* Al3P2Sb (I-4m2), +1% axial strain in the [001] direction: GW (G0W0 from r2SCAN) theoretical smallest direct gap 2.007 eV
* monoclinic AlNbO4: DD-RSH-CAM theoretical smallest direct gap 6.950 eV
* Ag2HfSe3 (Imm2): r²SCAN theoretical smallest direct gap 1.795 eV
* 2H-Si0.5Ge0.5, biaxial ε∥ = +2.4%, (0001) plane: HSE06 theoretical smallest direct gap 0.693 eV
* Ge3Hf3N8 (R-3m), biaxial ε∥ = +3%, (11-20) plane: PBEsol theoretical smallest direct gap 1.390 eV
* Zn3SSeTe (Imm2): revTPSS theoretical smallest direct gap 1.341 eV
* ordered Hg0.5Zn0.5S (Pna2_1), biaxial ε∥ = +1%, (001) plane: DD-r2SCANH theoretical smallest direct gap 1.961 eV
* ZrPtPb (F-43m), on the lattice of ZrPtSn: LDA theoretical smallest direct gap 1.597 eV
* C5H3ClN2O2 (P1), at 4 GPa: vdW-DF3-opt1 theoretical smallest direct gap 2.318 eV
* ZrTeS4 (C2/m): rev-vdW-DF2 theoretical smallest direct gap 0.844 eV
* KNa2Sb (Fm-3m), biaxial ε∥ = +0.8%, (001) plane: GLLB-SC theoretical smallest direct gap 2.451 eV [experiment: KNa2Sb (cubic, AlCu2Mn type, Fm-3m): band gap 1.0 eV (p-type)]
* ILaPt (P-3m1): HSE06+D3 theoretical smallest direct gap 1.568 eV
* BeCu2GeTe4 (I-42m), with the lattice vectors of BeCu2SiTe4: HSE06 (remark: doubtful) theoretical smallest direct gap 0.433 eV
* Be2Zn4S2TeSe3 (C2): MN12-SX theoretical smallest direct gap 2.725 eV
* BiPSiZn (I2_12_12_1): r²SCAN theoretical smallest direct gap 0.233 eV
* Cs2IrNaO6 (Fm-3m): PBEsol theoretical smallest direct gap 0.492 eV
* MoN2 (P6_3/mmc), +2.4% axial strain in the [11-20] direction: DD-RSH-CAM theoretical smallest direct gap 1.348 eV
* MgCd2ZnS4 (P3m1): r2SCAN+rVV10 theoretical smallest direct gap 1.974 eV
* ordered AlP0.5As0.25Sb0.25 (Amm2), biaxial ε∥ = -1.5%, (001) plane: r²SCAN theoretical smallest direct gap 0.904 eV
* Nd2CuO4-type La2O4Pd: HSE06 (remark: doubtful) theoretical smallest direct gap 1.450 eV
* Al8P7As (P3m1): HSEsol theoretical smallest direct gap 2.784 eV
* InGa3Te2Se2 (R3m), +1% biaxial strain in the (0001) plane, other dimensions held: DD-r2SCANH+SOC theoretical smallest direct gap 0.917 eV
* AuHg2AlS4 (I-42m), on the lattice of AgHg2AlS4: SOGGA11-X (remark: doubtful) theoretical smallest direct gap 2.749 eV
* Zn2SiO4 (I-42m), at 12 GPa: r²SCAN theoretical smallest direct gap 4.148 eV [experiment: Zn2SiO4 (willemite, R-3) at ambient pressure: band gap 5.4 eV]
* pyrophanite (MnTiO3) (R-3): HSE06 theoretical smallest direct gap 3.771 eV, largest spin moment on one atom 4.359 μB [experiment: ordered moment 4.55 μB (I, for Mn, neutron diffraction)]
* AgF6GaSn (P312), under 15 GPa: DD-r2SCANH theoretical smallest direct gap 4.624 eV
* HfAuAl (F-43m): HSEsol theoretical smallest direct gap 1.117 eV
* AlTe (R-3m), starting from the R-3m structure: HSE06+D3(BJ) theoretical smallest direct gap 2.248 eV
* Ga2MgN4Si (I-42m): HSE06 theoretical smallest direct gap 4.400 eV
* B-O5Ta2 (C2/c), biaxial ε∥ = -1%, (001) plane: HISS theoretical smallest direct gap 5.859 eV [experiment: unstrained O5Ta2 (Amm2): band gap 4.0 eV (powder, diffuse reflectance)]
* Br6MgSn (R-3): HSE06 theoretical smallest direct gap 2.215 eV
* LiZrNO (Pmmn): LDA+U theoretical smallest direct gap 1.674 eV